With optB86b-vdW, we obtain for PdNb2 (I4/mcm, No. 140) (under biaxial strain of -0.8% in the (001) plane) a DOS near EF (about ±0.2 eV) of 1.119 states/eV per atom, an E_strain of 2.676 meV per atom and a ⟨σ∥⟩ (tension positive) of -2.971 GPa.
Calculations on Heusler Co2MnGe (at 5 GPa) with HISS yield a calculated VBM–CBM gap of 0.0 eV. When Co2MnGe (L21 Heusler, Fm-3m) at ambient pressure is measured, the band gap is 0 eV (metallic, no gap).
Calculations on In3As2Sb (Imm2, No. 44) with PET-MAD-S 1.6 (machine-learned potential) yield a V/N of 30 Å3/atom.
With DFT-PBEsol, we obtain for GaPd2Mg (Cmcm, No. 63) a Debye temperature derived from elastic moduli of 277.7 K.
With DFT (LDA), we obtain for Na2Bi2O2SSe (P4mm) (-0.75% uniaxial strain along [001]) a V/N of 19 Å3/atom.
Calculations on Li2SrTe2 (P-3m1) with DFT-PBEsol yield a V/N of 28 Å3/atom.
With PBEsol+D3(BJ), we obtain for Sb3Ga2N4As (R3m, No. 160) (same cell size and shape as In3Ga2N4As) a calculated VBM–CBM gap of 0.0 eV.
Calculations on SnGeSi3 (R3m, No. 160) with PET-MAD-S 1.6 (machine-learned potential) yield a heat of formation of 0.1 eV per atom.
With rigid-ion Morse (force field), we obtain for SnGeSiO6 (P312) (-4.5% biaxial strain in the (0001) plane) a frequency of the lowest Γ-point optical mode (negative values denote imaginary frequencies) of 226.9 cm⁻¹.
With DFT (r2SCAN), we obtain for Mo2YLa5O12 (P1, No. 1) (remark: not the ground state; doubtful: two programs disagree under PBEsol) a max. atomic spin moment ms of 1.994 Bohr magnetons.
Calculations on Sb3Al2AsN2P2 (Cm, No. 8) with PET-OMAD-S (machine-learned potential) yield a V/N of 21 Å3/atom.
Calculations on Ga4AlBN6 (R3) (at 8 GPa) with PET-OMAD-S (machine-learned potential) yield a frequency of the lowest Γ-point optical mode (negative values denote imaginary frequencies) of 156.2 cm⁻¹.